Computed values

According to r²SCAN, Sb2As2Te9 (No. 20) (no spin) has a cell volume per atom of 34.0 Å³/atom.

At the r²SCAN+U level, V2SiO4 (No. 51) shows a cell volume per atom of 10.6 Å³/atom.

At the r²SCAN level, Li6SrCa6 (No. 71) shows a cell volume per atom of 34.4 Å³/atom.

According to r²SCAN+rVV10, Pd2HfS6 (No. 166) has a cell volume per atom of 19.9 Å³/atom.

At the r²SCAN level, Zn16Zr15TiN32 (No. 6) shows a cell volume per atom of 13.4 Å³/atom.

According to r²SCAN, MoO3 (molybdic oxide) (No. 176) has a cell volume per atom of 15.4 Å³/atom. Experiment gives MoO3 (Pnma) a volume of 12.68 Å³/atom (293 K, diffraction).

At the r²SCAN level, Ca2Pd2Pt2P3 (I-4m2) shows a cell volume per atom of 17.9 Å³/atom.

According to r²SCAN, V6SiC3 (No. 11) has a cell volume per atom of 10.8 Å³/atom.

At the rev-vdW-DF2 level, SbPo2Te2 (R-3m) shows a cell volume per atom of 34.0 Å³/atom.

According to r²SCAN, Hf2Co2SnBi (No. 115) has a cell volume per atom of 19.1 Å³/atom.

At the r²SCAN level, HfTa6Fe8Sb7 (No. 146) shows a cell volume per atom of 16.9 Å³/atom.

At the r²SCAN level, YInS2 (No. 166) shows a cell volume per atom of 25.8 Å³/atom.